Crystal & Space group & System & experiment & Theory & Volume [Å³ per atom] \\
\hline
SrAg2Ge2 & I4/mmm & - & volume = 21.49 Å³/atom (diffraction) & r2SCAN & 21.5 \\
cubic aluminum arsenide & - & at 2 GPa & AlAs (F-43m) at ambient pressure: volume = 22.67 Å³/atom (diffraction) & PBEsol & 22.3 \\